In experiments on ScN (Fm-3m), the volume is 11.39 Å³/atom (diffraction). At the B3LYP level, rock-salt scandium nitride shows a volume of 12 Å³/atom.
In the lab, Ni3S4 (Fd-3m) shows a volume of 16.05 Å³/atom (diffraction). At the optB86b-vdW level, trinickel tetrasulfide [Fd-3m] shows a volume of 15 Å³/atom.
Measurements on FeTiO3 (R-3) find a volume of 10.53 Å³/atom (diffraction). At the PBEsol level, ilmenite FeTiO3 [R-3] shows a volume of 10 Å³/atom.
In experiments on Cu3VS4 (P-43m), the volume is 19.59 Å³/atom (diffraction). At the PBE level, sulvanite Cu3VS4 [P-43m] shows a volume of 20 Å³/atom.
Measurements on CeC2 (I4/mmm) find a volume of 16.21 Å³/atom (diffraction). According to RPBE, tetragonal CeC2 [I4/mmm] has a volume of 15 Å³/atom.
As measured, Na3AlF6 (P21/c) has a volume of 11.75 Å³/atom (diffraction). At the LDA level, Na3AlF6 [P21/c] shows a volume of 11 Å³/atom.
Measurements on RbCaF3 (Pm-3m) find a volume of 17.56 Å³/atom (diffraction). According to r2SCAN0, RbCaF3 [Pm-3m] has a volume of 17 Å³/atom.
Experiment gives RhSn2 (I4/mcm) a volume of 19.25 Å³/atom (diffraction). According to PBEsol, RhSn2 [I4/mcm] has a volume of 19 Å³/atom.